crystal & symmetry & case & functional & remark & result & experimental value \\
\hline
B2 FeCo & Pm-3m & - & SevenNet-l3i5 (machine-learned potential) & - & V/N 11.5 A^3/atom & volume = 11.66 Å³/atom (diffraction) \\
RuFeCl6 & - & two-dimensional crystal & RPBE & doubtful & maximum site-projected spin moment 3.703 μB & - \\
hexagonal ordered Ta0.5Nb0.5P & P-6m2 & under biaxial strain of +0.75% in the (0001) plane & revPBE & - & mean Fermi velocity ⟨vF⟩ 3.766 10⁵ m/s & - \\
orthorhombic La2Sc2InGa2N7 & Imm2 & - & r2SCAN meta-GGA & - & calculated lowest direct bandgap 0.845 eV & - \\
trigonal HfSi3O8 & P3m1 & - & DFT (PBE) & - & calculated band gap Eg 4.52 eV & - \\
orthorhombic LiCuV2O4 & Imma & - & PBE+U & - & ΔEf -1.99 eV atom⁻¹ & - \\
BiTaO4 & Cmmm & - & PET-OMAD-S (machine-learned potential) & - & V/N 14.1 A^3/atom & BiTaO4 (Pnna): volume = 13.72 Å³/atom (diffraction) \\
rhombohedral ordered Sc0.8In0.2N & R-3m & - & DFT-LDA & - & calculated lowest direct bandgap 1.292 eV & - \\